Computed values

Task: estimate the DFT-PBEsol result for a (001) film of YbTe (about 12 Å thick, with Cd for the outermost Yb).
Answer: work function φ 4.95 eV

Task: estimate the PBE+D3(BJ) result for SnNbSe3S (space group Pm).
Answer: mean interatomic distance between sulfur and its 3 nearest neighbouring atoms 2.554 Å and mean interatomic distance between selenium and its 3 nearest neighbouring atoms 2.687 Å

Task: estimate the DFT-r2SCAN result for a film with its surfaces parallel to the (110) planes of ZnCdPt2 (thickness ≈ 8 Å).
Answer: D(E) averaged from about 0.2 eV below to about 0.2 eV above E_F 0.317 states/eV per atom

Q: What does SevenNet-0 (machine-learned potential) give for HfZrGe2O8 (space group C222)?
A: The formation energy is -2.46 eV atom⁻¹.

Task: estimate the DFT-PBE result for the (11-20) surface of wurtzite AlN (space group P63mc) (9.4 Å film).
Answer: average nearest-neighbor distance 1.857 Å, distance between the top and bottom atomic planes of the slab 7.832 Å and separation of the closest pair of atoms 1.802 Å

Task: estimate the DFT (LDA) result for ZnMgGe2O6 (space group C2/c) (remark: doubtful).
Answer: orientationally averaged effective hole mass (harmonic average) 2.286 m_e

Task: estimate the DFT-PBE result for a free-standing 2D crystal of Cr2BrCl5.
Answer: theoretical band-gap energy 1.90 eV

Q: What does DFT-HSE06 give for Ga5InTe6 (space group Cm)?
A: The theoretical largest eigenvalue gap in the neighborhood of the Fermi level is 1.184 eV and the theoretical E_LUMO − E_HOMO is 1.184 eV.

When MgZnO2 (alloy, P63mc) is measured, the band gap is 4.5 eV (film).
Task: estimate the PBE+D3 result for MgZnO2 (space group R3m).
Answer: theoretical band-gap energy 1.63 eV

Measurements on undoped ZrTiO4 (alloy, Pbcn) find a band gap of 3.65 eV (diffuse reflectance at room temperature).
Task: estimate the revPBE result for Pd substituting for Ti in ZrTiO4 (space group I-4m2) (20% Pd).
Answer: theoretical largest eigenvalue gap in the neighborhood of the Fermi level 1.293 eV and theoretical E_LUMO − E_HOMO 1.293 eV

Q: What does DFT-PBEsol give for the (001) surface of Hf2TiN3 (space group Immm) (14.0 Å film)?
A: The average nearest-neighbor distance is 2.148 Å, the distance between the top and bottom atomic planes of the slab is 12.31 Å and the separation of the closest pair of atoms is 2.052 Å.

Experiment gives WSi2 (I4/mmm) a formation enthalpy of -92 kJ/mol (MoSi2-type, C11b, 298 K).
Q: What does DFT-PBE give for α-WSi2?
A: The formation energy is -0.33 eV atom⁻¹.

Q: What does DFT-PBE give for In on the Ge site (InGe) (site 5 of 6) in Ge3Si5 (space group R3m) (1 in every 18 substituted)?
A: The theoretical E_LUMO − E_HOMO is 0.000 eV.

As measured, GaAs (F-43m) has a band gap of 1.35 eV (direct).
Task: estimate the HSEsol result for GaAs.
Answer: theoretical band-gap energy 0.93 eV

Q: What does DFT-PBE give for the (11-20) surface plane of GaInAsSb (space group R3m) (4.4 Å thick film)?
A: The E_surf is 0.26 J/m^2.

Experimentally, bulk Ga0.5In0.5P (CuPt-ordered, R3m) has a band gap of 1.85 eV (298 K, ordered alloy, smallest gap observed).
Q: What does DFT (LDA) give for the (11-20) surface of CuPt-ordered InGaP2 (space group R3m) (8.0 Å film)?
A: The theoretical smallest valence-to-conduction band gap at the same k-point is 1.487 eV.